First-principles data

We ran r2SCAN on YAgSe2 in C2/m (+1.5% biaxial strain in the (100) plane) and found that its theoretical band gap E_g is 2.2 eV.
When ZnAl2GeO6 in P-3m1, no. 164 is calculated with HSE12s, the theoretical band gap E_g is 0.9 eV.
In experiments on AsSe (amorphous) at ambient pressure, the optical gap is 1.55 eV (298 K, glass; edge at 15% transmission, 0.178 cm thick (absorption about 8 cm-1), optical transmission). We ran HSE06+D3(BJ) on AsSe in C2/c (at 3 GPa) and found that its theoretical band gap E_g is 1.3 eV.
Experimentally, unstrained AgAlSe2 (I-42d) has a band gap of 2.5 eV. When chalcopyrite AgAlSe2 in I-42d (-0.8% uniaxial strain along [110]) is calculated with HSE06, the theoretical band gap E_g is 2.4 eV.
In experiments on Cu2ZnSnSe4 (I-4), the band gap is 0.95 eV (tetragonal (kesterite or stannite), 300 K, spectroscopic ellipsometry). We ran HSEsol on kesterite Cu2ZnSnSe4 in I-4 and found that its theoretical band gap E_g is 0.7 eV.
When Zr3SnSe6Te2 in P1 is calculated with LDA, the theoretical band gap E_g is 0.0 eV.
We ran PBE0-1/3 on BaMnCO3F2 in P6_3/m, no. 176 (alternating spin-up and spin-down (0001) planes) and found that its theoretical band gap E_g is 7.6 eV.
When SnH3Cl in Cmc2_1, no. 36 (P = 1 GPa) is calculated with HSE06+D3, the theoretical band gap E_g is 5.6 eV.
We ran PBEsol on Ag5Cd2 in P-1 (on the lattice of Ag5Zn2) and found that its theoretical band gap E_g is 0.0 eV.
We ran BEEF-vdW on Nb8CuNi3Ga12 in R-3m, no. 166 and found that its theoretical band gap E_g is 0.0 eV.
We ran HSE06 on Mg3SnSe2Te2 in R3m, no. 160 (biaxially strained by +2.4% in the (11-20) plane) and found that its theoretical band gap E_g is 0.8 eV.
In experiments on Ga2AlN3 (alloy, P63mc), the band gap is 4.09 eV (film, photoluminescence peak). When Ga2AlN3 in P3m1, no. 156 is calculated with PBE0, the theoretical band gap E_g is 4.5 eV.
When Mg3GeO in Pm-3m, no. 221 is calculated with HSE06, the theoretical band gap E_g is 0.0 eV.
We ran PBEsol on Pd2MnGa in Fm-3m, no. 225 (in the Co2MnGa lattice) and found that its theoretical band gap E_g is 0.0 eV.
We ran r2SCAN on Mn3FePb2F12 in C2, no. 5 and found that its theoretical band gap E_g is 1.2 eV.
When Hf2VSSe5 in P3m1, no. 156 is calculated with r2SCAN+D3(BJ), the theoretical band gap E_g is 0.0 eV.
We ran PBEsol on V4AgAuS8 in Cm, no. 8 (P = 3 GPa) and found that its theoretical band gap E_g is 0.0 eV.
We ran rVV10 on C3H5NS2 in P-1, no. 2 and found that its theoretical band gap E_g is 2.7 eV.
We ran GW (G₀W₀@PBEsol) on Al2GeS in I-42d, no. 122 (P = 4 GPa) and found that its theoretical band gap E_g is 1.7 eV.
When Ru2CoPt4Al in P4/mmm, no. 123 is calculated with LDA (remark: not the ground state), the theoretical band gap E_g is 0.0 eV.
When NiRuCu3 in Imm2, no. 44 (under +3.38% shear between [010] and [100]) is calculated with HISS, the theoretical band gap E_g is 0.0 eV.
We ran r2SCAN on Fe7Co2 in P-3m1 (+1.5% biaxial strain in the (0001) plane, other dimensions held) and found that its theoretical band gap E_g is 0.0 eV.
When Zr3PtS2Se6 in P2/m, no. 10 is calculated with rev-vdW-DF2, the theoretical band gap E_g is 0.0 eV.
We ran PBEsol on In4GaP2As3 in Cm and found that its theoretical band gap E_g is 0.0 eV.
When NbIr4Al in F-43m, no. 216 is calculated with PBEsol, the theoretical band gap E_g is 0.0 eV.
When K2ScTlCl6 in R3, no. 146 (ordered R3 structure with 100% unlike-atom pairs) is calculated with HLE17, the theoretical band gap E_g is 3.7 eV.
We ran N12 on BaVO2H in P4/mmm, no. 123 and found that its theoretical band gap E_g is 0.0 eV.
Measurements on unstrained CuAlTe2 (I-42d) find a band gap of 2.06 eV (approximate). When chalcopyrite CuAlTe2 (uniaxial strain ε = +0.8% along [100]) is calculated with PBEsol, the theoretical band gap E_g is 1.1 eV.
When CSe2 in Cmce, no. 64 is calculated with r2SCAN0, the theoretical band gap E_g is 3.4 eV.
We ran PBEsol on Fe5Pd in P-3m1 and found that its theoretical band gap E_g is 0.0 eV.
When Nd2CuO4 in I4/mmm, no. 139 (P = 4.5 GPa) is calculated with PBEsol+DMFT (remark: 4f levels left out), the theoretical band gap E_g is 0.0 eV.
When Bi8SeS5Te6 in Pm, no. 6 is calculated with LC-ωPBE (remark: doubtful: differences from other cells or methods may come from unequal k-meshes, smearings or other settings), the theoretical band gap E_g is 4.7 eV.